| Compound | Space group | Case | Functional | Remark | Result | measured |
|---|---|---|---|---|---|---|
| ZnSnP2 | P-4m2 | +0.8% biaxial strain in the (001) plane | SCAN | - | V/N 22.7 Å³/atom | - |
| Sr₂YScPt₄Zn₂ | C222 | - | WC | - | mean density of states in a window of roughly ±0.2 eV centred on E_F 0.483 states/eV per atom | - |
| BaCu₂Sb₂ | P4/nmm | - | HISS | - | lowest zone-center optical phonon frequency (negative if imaginary) 43.91 cm^-1 | - |
| CoAl₅ | I4/mcm | - | SevenNet-l3i5 (machine-learned potential) | without LO-TO splitting | top zone-centre optical mode 408 cm^-1 | - |
| Ba₂NiLi | R3m | - | HSE06 | without LO-TO splitting | top zone-centre optical mode 304 cm^-1 | - |
| hexagonal GST-147 | - | +1.5% uniaxial strain parallel to [11-20] | rVV10 | - | V/N 33.3 Å³/atom | - |
| GaPS2Se2 | C2 | on the lattice of InPS2Se2 | DD-RSH-CAM | - | calculated band-gap energy 3.60 eV | - |
| 2H-tungsten diselenide | - | at p = 1.5 GPa | PET-OMAD-S+D3(BJ) (machine-learned potential) | - | V/N 18.4 Å³/atom | WSe2 (P63/mmc) at ambient pressure: volume 20.26 Å³/atom (diffraction) |
| AgAuAl₂O₄ | P-6m2 | - | PBEsol+D3 | - | calculated minimum direct band gap 1.935 eV | - |
| Ca₂AlBiO₆ | R3 | - | HSE06 | - | calculated minimum direct band gap 3.572 eV | - |
| Sc₂SnSi₃O₁₁ | P1 | - | PBEsol | doubtful: it includes the strain energy of another functional's geometry | formation energy per atom -2.72 eV per atom | - |
| Hf2ZnGa3 | R-3m | - | PET-MAD-S 1.6 (machine-learned potential) | without LO-TO splitting | top zone-centre optical mode 299 cm^-1 | - |
| MgZn₂As₂ | P-3m1 | keeping the MgZn₂P₂ lattice | r²SCAN | - | calculated minimum direct band gap 1.580 eV | - |
| NaMg₂InSe₃S | Cm | - | PET-OMAD-S (machine-learned potential) | - | bulk elastic modulus 40 GPa | - |
| HfW2NbSi4 | Pm | - | r2SCAN+SOC | - | V/N 15.1 Å³/atom | - |
| tetracobalt nitride (Co₄N) | Pm-3m | -1% uniaxial strain parallel to [111] | r²SCAN | - | net magnetization 1.35 Bohr magnetons per atom | - |
| Ruddlesden–Popper Cs₃Cd₂Cl₇ | - | - | r²SCAN | - | calculated minimum direct band gap 3.564 eV | - |
| CaLaCoCu | Amm2 | - | vdW-DF3-opt1 | - | mean density of states in a window of roughly ±0.2 eV centred on E_F 0.721 states/eV per atom | - |
| V₂Cu₃Zn | P4/mmm | - | optB88-vdW | - | mean density of states in a window of roughly ±0.2 eV centred on E_F 0.888 states/eV per atom | - |
| Ga₅N₂As₃ | Imm2 | - | mBEEF | - | V/N 17.6 Å³/atom | - |
| SiGe | P-6m2 | sheared by +1.2% between the [0001] and [11-20] axes | SCAN+rVV10 | - | calculated band-gap energy 0.62 eV | Si0.5Ge0.5 (alloy, amorphous): optical gap 1.45 eV (film, hydrogenated a-Si,Ge:H, about 50 at.% Ge, glow discharge, Tauc plot) |
| BaNaMg₂In₂ | P-3m1 | - | PET-OMat-S (machine-learned potential) | - | bulk elastic modulus 25 GPa | - |
| Mg₃CdTe₄ | P-43m | at p = 1 GPa | M11 | - | calculated minimum direct band gap 7.089 eV | Mg3CdTe4 (alloy, F-43m): band gap 2.8 eV (film) |
| TlZnRhI₆ | P312 | - | PET-MAD-S 1.6 (machine-learned potential) | - | shear modulus (VRH average) 6.76 GPa; Hill Young's modulus E_H 17.60 GPa; C11 37.36 GPa; C12 15.80 GPa; C13 9.67 GPa; C33 12.45 GPa | - |